DFT results

Q: What does GGA-PBEsol give for CePt$_{2}$Si$_{2}$ in P4/nmm, tetragonal?
A: The volume is 17.2 Å³ per atom.

Q: What does MACE-MPA-0 (machine-learned potential) give for Si$_{3}$C$_{5}$ in P$\bar{4}$3m, cubic?
A: The volume is 9.4 Å³ per atom.

Q: What does SevenNet-0 (machine-learned potential) give for Cd$_{2}$ZnTe$_{3}$ in Imm2, orthorhombic?
A: The volume is 34.0 Å³ per atom.

Task: estimate the MACE-MPA-0 (machine-learned potential) result for Li2BaMgAsPO8 in P3.
Answer: volume 12.0 Å³ per atom

In the lab, Cd2As2O7 (C2/m) shows a volume of 13.55 Å³/atom (293 K, diffraction).
Q: What does GGA-PBE give for thortveitite-type Cd$_{2}$As$_{2}$O$_{7}$?
A: The volume is 14.6 Å³ per atom.

Task: estimate the MACE-MPA-0 (machine-learned potential) result for KNaSb2O6 in R3.
Answer: volume 15.0 Å³ per atom

As measured, SiO2 (P41212) has a volume of 14.40 Å³/atom (338 K, diffraction).
Task: estimate the SevenNet-l3i5 (machine-learned potential) result for α-cristobalite SiO2 in P41212.
Answer: volume 15.4 Å³ per atom

Q: What does GGA-PBEsol give for Ga4Al2As5P in P1?
A: The volume is 22.3 Å³ per atom.

Task: estimate the MACE-MPA-0 (machine-learned potential) result for ZrHf3O8 in Cmmm.
Answer: volume 12.9 Å³ per atom

Q: What does MEAM (force field) give for MnFe$_{2}$Ni$_{3}$ in P2/m, monoclinic?
A: The volume is 11.6 Å³ per atom.

Task: estimate the GGA-PBEsol result for VW$_{3}$Ge$_{2}$Si$_{6}$ in C2/m, monoclinic.
Answer: volume 13.6 Å³ per atom

Task: estimate the GGA-PBEsol result for CoNiGeSi in Pmn2$_{1}$, orthorhombic.
Answer: volume 12.2 Å³ per atom

Q: What does MACE-MPA-0 (machine-learned potential) give for BAlAsSb in R3m, rhombohedral?
A: The volume is 21.0 Å³ per atom.

Task: estimate the PET-OMat-S (machine-learned potential) result for Mn$_{2}$Fe$_{3}$Pt$_{3}$Ni$_{4}$ in Pm, monoclinic.
Answer: volume 11.8 Å³ per atom

Task: estimate the PET-MAD-S 1.6 (machine-learned potential) result for ZrPtSi$_{2}$ in Pmn2$_{1}$, orthorhombic.
Answer: volume 15.7 Å³ per atom

Task: estimate the PBE+D3(BJ) result for epsilon-InSe in P-6m2.
Answer: volume 29.3 Å³ per atom

Q: What does PET-OMat-S (machine-learned potential) give for Zr$_{2}$PtNi in Amm2, orthorhombic?
A: The volume is 18.1 Å³ per atom.

Q: What does GGA-PBE give for Hg$_{2}$ZnS$_{2}$Se in P3m1, trigonal?
A: The volume is 25.7 Å³ per atom.

Task: estimate the r²SCAN result for Cd9Zn2HgS12 in Cm.
Answer: volume 24.4 Å³ per atom

Experiment gives Bi (R-3m) a volume of 34.99 Å³/atom (4 K, diffraction).
Task: estimate the GGA-PBE result for rhombohedral Bi in R$\bar{3}$m, rhombohedral.
Answer: volume 36.8 Å³ per atom

Q: What does r²SCAN give for In$_{2}$AlGaP$_{4}$ in Cm, monoclinic?
A: The volume is 22.9 Å³ per atom.

Task: estimate the GGA-PBE result for Hf$_{2}$ZrTi$_{3}$C$_{2}$N$_{4}$ in Amm2, orthorhombic.
Answer: volume 11.1 Å³ per atom

In the lab, Ca2SnO4 (Pbam) shows a volume of 13.02 Å³/atom (diffraction).
Task: estimate the GGA-PBEsol result for Ca$_{2}$SnO$_{4}$ in Pbam, orthorhombic.
Answer: volume 12.9 Å³ per atom

Q: What does GGA-PBEsol give for Ta$_{4}$Nb$_{3}$MoC$_{6}$ in Pm, monoclinic?
A: The volume is 12.0 Å³ per atom.

As measured, Ag2O (Pn-3m) has a volume of 17.50 Å³/atom (diffraction).
Task: estimate the PBE+U result for cubic Ag2O in Pn-3m.
Answer: volume 18.9 Å³ per atom

Task: estimate the PET-OMat-S (machine-learned potential) result for TaV$_{4}$WC$_{6}$ in P$\bar{6}$, hexagonal.
Answer: volume 9.8 Å³ per atom

Q: What does MACE-MPA-0 (machine-learned potential) give for ScInO$_{3}$ in R32, rhombohedral?
A: The volume is 12.6 Å³ per atom.

Q: What does PBE+D3(BJ) give for ordered BeI$_{1.5}$Br$_{0.5}$ in Cm, monoclinic?
A: The volume is 32.0 Å³ per atom.

As measured, AlN (P63mc) has a volume of 10.43 Å³/atom (diffraction).
Task: estimate the GGA-PBEsol result for 2H-AlN.
Answer: volume 10.5 Å³ per atom

Task: estimate the PET-MAD-S 1.6 (machine-learned potential) result for Si$_{3}$Ge$_{2}$C$_{7}$ in Cm, monoclinic.
Answer: volume 11.5 Å³ per atom

Q: What does WC give for MgSnSe$_{2}$ in P4/mmm, tetragonal?
A: The volume is 24.4 Å³ per atom.

Task: estimate the GGA-PBEsol result for rock-salt HfC in Fm-3m.
Answer: volume 12.2 Å³ per atom